According to PBE, AlInAsP in Pmm2, orthorhombic has an electron band mass of 0.09 m_0.

At the HSE06 level, a freestanding sheet of Sb$_2$Se$_2$Te (remark: doubtful) shows an IP of 5.14 eV.

At the HSE06@PBE level, GaAlB$_4$N$_6$ in Pm, monoclinic (2 + 2 superlattice) shows a computed bandgap energy of 4.14 eV.

At the PBEsol level, Cd4TeSSe2 in P3m1 (1 + 1 superlattice) (remark: doubtful) shows an elastic tensor component C$_{44}$ of 11.29 GPa, a Poisson's ratio from the Hill-averaged bulk and shear moduli of 0.394, a longitudinal sound speed in the polycrystalline material of 3.432 km/s, a polycrystalline shear wave velocity of 1.438 km/s and a θ$_D$ from the mean sound velocity of 158.0 K.

According to PBEsol, trigonal ordered GaAl$_{0.5}$In$_{0.5}$NAs in No. 156 (2 + 2 superlattice) (remark: doubtful: differences from other cells or methods may come from unequal k-meshes, smearings or other settings) has a mean density of states in a window of roughly ±0.4 eV centred on E$_F$ of 0.237 states/eV per atom.

At the optB88-vdW level, a freestanding sheet of WS$_2$ (two layers, turned 180°, S over a hollow) shows an electron affinity χ of 4.12 eV.

At the r2SCAN+D3(BJ) level, a freestanding sheet of Al$_2$CuS$_4$ shows a mean density of states in a window of roughly ±0.2 eV centred on E$_F$ of 0.317 states/eV per atom.

According to r2SCAN, Al$_2$CuCo in P4/mmm, tetragonal has a magnetization M of 0.14 μB/atom.

According to PBEsol, Th$_2$N$_2$BrCl in P4mm, tetragonal (1 + 1 superlattice) has a polycrystalline shear wave velocity of 2.243 km/s and a θ$_D$ from the mean sound velocity of 274.9 K.

According to LDA, a freestanding sheet of TaS$_2$ has a WF of 5.11 eV.

At the PBE level, Ni$_2$Co$_2$Si$_3$Ge in P1, triclinic (2 + 2 superlattice) shows a volume of 12.3 Å^3/atom.

At the HSE06 level, a freestanding sheet of CdCl$_2$ (two layers, parallel, Cl over a deeper Cl) shows an IP of 8.94 eV.

According to PBE, SnHfO$_4$ in P2$_1$/c, monoclinic has a lattice parameter a of 5.840 Å, a b lattice parameter of 4.847 Å, a unit cell dimension c of 5.826 Å, a calculated density of 7.862 g cm⁻³, an avg. NN distance r$_{NN}$ of 2.086 Å and a β (conventional cell) of 112.3 °.

According to SevenNet-0 (machine-learned potential), NiCoAsP in P$\bar{3}$m1, trigonal (4 + 4 superlattice) has a formation energy from the elements of -0.41 eV atom⁻¹.

According to PBEsol, PdNiCo$_6$ in Pmn2$_1$, orthorhombic (2 + 2 superlattice) has a calculated density of 9.807 g cm⁻³, an avg. NN distance r$_{NN}$ of 2.442 Å, a lattice parameter a of 2.519 Å, a b lattice parameter of 16.12 Å, a unit cell dimension c of 4.326 Å and a Pd–neighbour distance averaged over the 12 closest atoms of 2.526 Å.

At the PBE level, Ni$_2$CuFe in P2/m, monoclinic shows a volume of 11.4 Å^3/atom.

According to LDA, a freestanding sheet of CdF$_2$ (two layers, turned 180°, F over Cd) (remark: doubtful) has an IP of 8.81 eV.

According to HSEsol, a freestanding sheet of GaInSeTe (remark: doubtful) has an IP of 6.43 eV.

At the PBE level, zinc-blende GaSb in F-43m shows a volume of 30.0 Å^3/atom.

At the MACE-MPA-0 (machine-learned potential) level, PtPdGeSi in Pmc2$_1$, orthorhombic (1 + 1 superlattice) shows a bulk modulus of 146 GPa.

At the LDA level, Mo$_2$TiZrN$_4$ in Pmm2, orthorhombic (2 + 2 superlattice) shows a formation energy from the elements of -1.33 eV atom⁻¹.

At the PET-OMat-S (machine-learned potential) level, FeCrCN in P3m1, trigonal (1 + 1 superlattice) shows an elastic tensor component C$_{44}$ of 22.92 GPa, a maximum zone-centre phonon frequency ω$_{max}$ of the modelled cell of 635.1 1/cm, a Poisson's ratio from the Hill-averaged bulk and shear moduli of 0.432, a longitudinal sound speed in the polycrystalline material of 6.393 km/s, a polycrystalline shear wave velocity of 2.206 km/s and a θ$_D$ from the mean sound velocity of 352.4 K.

At the r2SCAN+rVV10 level, PdCo$_3$ in Imm2, orthorhombic shows a mean density of states in a window of roughly ±0.4 eV centred on E$_F$ of 0.827 states/eV per atom, an electron spin polarization in an energy window around E$_F$ of -69.27 % and a largest on-site spin moment of 1.926 μ_B.

According to HSE06, fluorite-type BaF$_2$ has a computed bandgap energy of 8.53 eV. As measured, it has a band gap of 10.6 eV (probably a direct gap, at 298 K, by two-photon absorption).

At the PBE level, Zr2HfCN2 in I4/mmm shows a volume of 12.3 Å^3/atom.

According to PET-MAD-S 1.6+D3(BJ) (machine-learned potential), Sn2S3Se in P3m1 has a formation energy from the elements of -0.55 eV atom⁻¹.

At the LDA level, a freestanding sheet of PtSSe (remark: doubtful) shows an IP of 6.54 eV.

At the LDA level, a sheet of GeGaSbTe4 (two layers, turned 180°, Te over Sb) (remark: doubtful) shows a WF of 5.00 eV.

According to GFN1-xTB (tight binding), InGaAl2P4 in P-4m2 (3 + 3 superlattice) has a volume of 22.7 Å^3/atom.

At the PBEsol+D3(BJ) level, MgSrF$_4$ in P4/mmm, tetragonal shows a hole effective mass m$_h$* harmonically averaged over directions of 1.971 m_0.

At the PBE level, InAlY$_4$N$_6$ in Pmmn, orthorhombic (2 + 2 superlattice) shows a volume of 13.6 Å^3/atom.

According to r2SCAN, Zn$_2$Hg$_2$Se$_2$TeS in P3m1, trigonal (2 + 2 superlattice) has a calculated density of 6.650 g cm⁻³, an avg. NN distance r$_{NN}$ of 2.509 Å, a lattice parameter a of 4.189 Å, a unit cell dimension c of 27.92 Å, a Te–neighbour distance averaged over the 4 closest atoms of 2.740 Å and a S–neighbour distance averaged over the 4 closest atoms of 2.516 Å.